Calculations on Y2AlGaO6 (P2_1/c) with DFT (PBEsol) yield a volume of 10.5 Å3/atom.
With DFT (PBEsol), we obtain for NaBaSrO6At (F-43m) a volume of 14.7 Å3/atom.
With HSE06 hybrid DFT, we obtain for dolomite-type CaB2SnO6 a volume of 11.1 Å3/atom. When it is measured, the volume is 10.96 Å³/atom (diffraction).
Calculations on Sc2BiS (C2/m) with DFT (PBEsol) yield a volume of 21.1 Å3/atom.
With r2SCAN meta-GGA, we obtain for PrAlGe (I41md) a volume of 22.9 Å3/atom. Measurements on it find a volume of 22.07 Å³/atom (diffraction).
With MACE-MPA-0 (machine-learned potential), we obtain for Ag3In (Fmmm) a volume of 19.0 Å3/atom. Measurements on Ag3In (Pm-3m) find a volume of 17.79 Å³/atom (diffraction).
Calculations on La2Rh (R-3m) with DFT (PBEsol) (remark: doubtful: it relaxed to a cell whose proportions differ from the given one's by over 8%) yield a volume of 29.4 Å3/atom.
With DFT (PBEsol), we obtain for Mg2CdZnTe4 (Cm) a volume of 32.2 Å3/atom.
Calculations on Na4UO5 (I4/m) with r2SCAN meta-GGA yield a volume of 13.0 Å3/atom.
With WC, we obtain for perovskite BaSnO3 a volume of 14.3 Å3/atom. Measurements on BaSnO3 (Pm-3m) find a volume of 13.87 Å³/atom (diffraction).
Calculations on La4Ir8Si3Ge5 (C2) with r2SCAN meta-GGA yield a volume of 18.3 Å3/atom.
With rVV10, we obtain for SnGeO3 (P2_1/c) a volume of 17.4 Å3/atom.